{"compound": "Ti2Ga2O7", "space_group": "P2/m", "method": "HSE06", "computed direct gap E_g^dir [eV]": 3.91, "bandgap calculated with spin–orbit coupling (SOC) [eV]": 3.87}
{"compound": "TaZrO4", "space_group": "P21/c", "method": "HSE06", "computed direct gap E_g^dir [eV]": 1.49, "bandgap calculated with spin–orbit coupling (SOC) [eV]": 1.35, "crystallographic density D_x [g/cc]": 7.62, "decomposition energy (negative if stable) [meV/atom]": 53}
{"compound": "BGO (Bi4Ge3O12)", "measured": "band gap 4.1 eV (eulytite, 298 K, approximate value)", "method": "HSE06", "computed direct gap E_g^dir [eV]": 4.99}
{"compound": "ordered AgIn0.5Al0.5Se2", "space_group": "I-4", "method": "HSE06", "computed direct gap E_g^dir [eV]": 1.61}
{"compound": "Sb2OSe2", "space_group": "C2/m", "method": "HSE06", "computed direct gap E_g^dir [eV]": 1.56}
{"compound": "Ga5As3Te3", "space_group": "Pmm2", "method": "HSE06", "computed direct gap E_g^dir [eV]": 0.41, "bandgap calculated with spin–orbit coupling (SOC) [eV]": 0.36}
{"compound": "Ag2SrGeS4", "space_group": "I222", "measured": "Ag2SrGeS4 (tetragonal Ag2BaGeS4 type, I-42m): band gap 1.73 eV (powder, diffuse reflectance)", "method": "HSE06", "computed direct gap E_g^dir [eV]": 1.66, "bandgap calculated with spin–orbit coupling (SOC) [eV]": 1.41}
{"compound": "CaZrGe2O7", "space_group": "C2", "method": "HSE06", "computed direct gap E_g^dir [eV]": 6.00}
{"compound": "Zn3As2", "space_group": "P42/nmc", "measured": "Zn3As2 (I41/acd): band gap 1.0 eV; Zn3As2 (α): band gap 0.93 eV (298 K)", "method": "HSE06", "computed direct gap E_g^dir [eV]": 0.61, "bandgap calculated with spin–orbit coupling (SOC) [eV]": 0.52}
{"compound": "Ca6SiO8", "space_group": "Fm-3m", "method": "HSE06", "computed direct gap E_g^dir [eV]": 4.52}
{"compound": "Cd3Mg8PbS12", "space_group": "P1", "method": "r2SCANh", "computed direct gap E_g^dir [eV]": 3.10, "bandgap calculated with spin–orbit coupling (SOC) [eV]": 2.68, "crystallographic density D_x [g/cc]": 3.23, "decomposition energy (negative if stable) [meV/atom]": 55}
{"compound": "Mg2SbN3", "space_group": "Cmcm", "method": "HSE06+D3", "computed direct gap E_g^dir [eV]": 2.82, "crystallographic density D_x [g/cc]": 4.82}
{"compound": "AgCd2AlO4", "space_group": "I-42m", "method": "HSE06", "computed direct gap E_g^dir [eV]": 1.78, "bandgap calculated with spin–orbit coupling (SOC) [eV]": 1.33}
{"compound": "ScSbTe3", "space_group": "Pnma", "method": "HSE06", "computed direct gap E_g^dir [eV]": 1.18}
{"compound": "Cu3In2GaSe6", "space_group": "C2", "method": "HSE06", "computed direct gap E_g^dir [eV]": 1.00, "bandgap calculated with spin–orbit coupling (SOC) [eV]": 0.93, "crystallographic density D_x [g/cc]": 5.57, "decomposition energy (negative if stable) [meV/atom]": 3}
{"compound": "MoTbO4Cl", "space_group": "C2/m", "method": "HSE06", "remark": "4f levels left out", "computed direct gap E_g^dir [eV]": 4.21}